Computed values

* Ir3VCa2 (10-10) [P6_3/mmc], 4.7 Å slab: HSE06 density of states within about 0.2 eV of the Fermi level 0.639 states/eV per atom
* ZnMg5 (10-10) [R32], 4.6 Å slab: HISS density of states within about 0.2 eV of the Fermi level 0.475 states/eV per atom
* YSc2InN4 [Pmmm], neutral N interstitial, 32-atom cell, from the pure elements: PET-OMat-S+D3(BJ) (machine-learned potential) formation energy 2.15 eV
* ZrSnK2Se4 [P2/m], neutral selenium interstitial (Se_{i}), 32-site supercell: r²SCAN net spin moment of the cell 0.001 μB, largest spin moment on one atom 0.000 μB
* PdPtTe3S [P3m1], isolated sheet, layer count 2: rVV10 (remark: doubtful: the average over energy may be far from the value at the Fermi level itself, and can even change the other way) density of states within about 0.2 eV of the Fermi level 0.480 states/eV per atom
* Nb2Ru, (001) film, about 10 Å thick, with Ta for the outermost Nb: HISS density of states within about 0.2 eV of the Fermi level 1.131 states/eV per atom
* SrNaAs [F-43m]: HSE06 calculated band gap 1.97 eV
* Ga3InSe3S, neutral vacancy on the selenium sublattice (V_{Se}) (next to 3 Ga) in a sheet, relative to the pure elements, supercell of 48 atoms: PET-OMAD-S (machine-learned potential) formation energy 2.75 eV
* BaCrO4 [Pnma]: DSH calculated widest gap near the Fermi level 6.495 eV, calculated gap between filled and empty levels 6.495 eV [expt.: band gap 2.63 eV (powder, UV-visible diffuse reflectance)]
* Cu4Ag5 (10-10) [P31m], 12.4 Å slab: PBEsol density of states within about 0.2 eV of the Fermi level 0.281 states/eV per atom
* η-Cu2Ti4O, hydrogen replacing oxygen (H_{O}), 1 out of 4: HSE06 substitution energy 5.35 eV
* NiPtCoFe (100) [I-4m2], 3.7 Å slab: r2SCAN+rVV10 magnetic moment 1.67 μB/atom
* Mo2V [Cmcm]: PET-MAD-S 1.6 (machine-learned potential) formation energy -0.13 eV/atom
* TiHfPb2O6 [P-1], selenium replacing oxygen (Se_{O}) (site 6 of 6), 1 out of 24: HSE06 lattice constant a 3.881 Å, lattice constant b 9.218 Å, lattice constant c 9.949 Å, mean distance from the doped site to its 2 nearest neighbours 2.667 Å, change in volume per atom 6.478 %
* GaTi3Zr3Sb2 [P-62m]: PBEsol bulk modulus 127 GPa
* RhNb5Ta4 (101) [P4/mmm], 9.6 Å slab: HISS density of states within about 0.2 eV of the Fermi level 0.634 states/eV per atom
* SnAg2MgTe4 [I-4], lead replacing silver (Pb_{Ag}) (site 2 of 2), 1 out of 8: BEEF-vdW (remark: doubtful: it includes the strain energy of another functional's geometry) substitution energy 0.09 eV
* TlCsTe [P3m1]: PBEsol elastic Debye temperature 90.66 K
* Ge2Sb2SeTe4 [Cm], cadmium replacing antimony (Cd_{Sb}) (next to 2 Se and 4 Te), 1 out of 8: r²SCAN calculated gap between filled and empty levels 0.000 eV
* BeK2Rb2As2, (11-20) surface slab, ≈8-Å-thick layer with the outermost Be substituted by Mg, indices in the ordered crystal's lattice basis: SOGGA electron affinity 2.59 eV
* Ti2Rh6B [Fm-3m], (111) surface, 13.5 Å film: PBEsol density of states within about 0.2 eV of the Fermi level 0.781 states/eV per atom
* NbTi8 (001) [I4/mmm], 4.0 Å slab: PBEsol density of states within about 0.2 eV of the Fermi level 1.283 states/eV per atom
* Ir3Ca5O12 [P-62m]: r2SCAN+rVV10 density of states within about 0.4 eV of the Fermi level 0.493 states/eV per atom
* SrBaSi [Pnma]: HSE06 calculated band gap 0.35 eV